1. HfZnCuAl (F-43m): GGA-PBEsol energy of formation -0.2 eV/atom
2. Ti2GeC (R-3m, #166): HSE energy of formation -0.9 eV/atom
3. Ba2ZrTiN4 (I-4, #82): GGA-PBEsol elastic constant C13 76.09 GPa, elastic constant C33 86.12 GPa, elastic constant C44 35.98 GPa, Poisson's ratio (Hill average) 0.352, longitudinal speed of sound in a polycrystal 4.924 km/s, transverse speed of sound in a polycrystal 2.353 km/s
4. BeZn3Te4 (P-43m, #215): BEEF-vdW energy of formation -0.4 eV/atom
5. hawleyite (cadmium monosulfide): AK13 theoretical band gap 2.8 eV; vs experiment: band gap 2.42 eV (sphalerite, 298 K)
6. Ba2CrSbO6 (Fm-3m), +1.5% biaxial strain in the (111) plane: GGA-PBEsol (remark: doubtful: two programs disagree under PBEsol) lowest optical phonon at the zone centre (negative if imaginary) -70.85 cm⁻¹
7. TiP-type zirconium monoarsenide (P63/mmc, #194), under an applied pressure of 5 GPa: DFT-LDA density of states within about 0.2 eV of the Fermi level 0.279 states/eV per atom
8. VAl2F4 (I4/mmm, #139), at the lattice parameters of VTl2F4: GGA-PBEsol mean distance from the Al site to its 9 nearest neighbours 2.947 Å
9. Ta3Cu (P4/mmm): PET-OMat-S (machine-learned potential) bulk modulus 181 GPa
10. Ba2SrWO6 (Fm-3m), on the lattice of Ba2CaWO6: HSEsol theoretical band gap 4.4 eV
11. Sr2OIBr (Ima2, #46), -1.5% (100) biaxial strain: r²SCAN volume 30 Å³/atom
12. Sc2InS (C2/m, #12): OFR2 volume 20 Å³/atom
13. Fe2Ga (I4/mcm, #140): HSE energy of formation 0.1 eV/atom
14. Li5CuO2Te (P4/mmm, #123): GGA-PBEsol (remark: doubtful) hole mass (harmonic mean over directions) 0.414 m_e
15. D022 VPt3 (I4/mmm), +1.5% uniaxial strain along [110], other dimensions held: MEAM (force field) lowest optical phonon at the zone centre (negative if imaginary) 115.0 cm⁻¹
16. LaSeO3H (P21/m, #11): HSE theoretical band gap 4.2 eV
17. orthorhombic ruthenium diboride, -1% (100) biaxial strain: GGA-PBEsol volume 9 Å³/atom; vs experiment: unstrained RuB2 (Pmmn): volume 8.97 Å³/atom (diffraction)
18. chalcopyrite MgSiN2 (I-42d), at 20 GPa: HSE theoretical smallest direct gap 5.045 eV; vs experiment: MgSiN2 (Pna21): smallest direct gap 6.35 eV (film, optical transmittance)
19. delafossite copper aluminum dioxide (R-3m, #166): GGA-PBEsol mean lattice thermal conductivity at 300 K 61.06 W/(m K), lattice thermal conductivity across the c axis at 300 K 55.81 W/(m K), lattice thermal conductivity along the c axis at 300 K 71.57 W/(m K), mean lattice thermal conductivity at 300 K with a single isotope of each element 61.90 W/(m K); vs experiment: thermal conductivity 3.5 W/(m K) (delafossite, 298 K), thermal conductivity 3.5 W/(m K) (delafossite, 298 K, bulk material)
20. NbMo3Pd8 (C2/m, #12): r²SCAN energy of formation -0.2 eV/atom
21. potassium tribromide (P-1, #2): r²SCAN volume 38 Å³/atom
22. HfIrCu2 (P4/mmm, #123): r²SCAN theoretical band gap 0.0 eV
23. MgSn4Se5 (R-3m): HSE density of states within about 0.2 eV of the Fermi level 0.016 states/eV per atom
24. KCa2InCl6 (R3, #146), at the lattice parameters of KCa2InBr6: HSE theoretical smallest direct gap 5.083 eV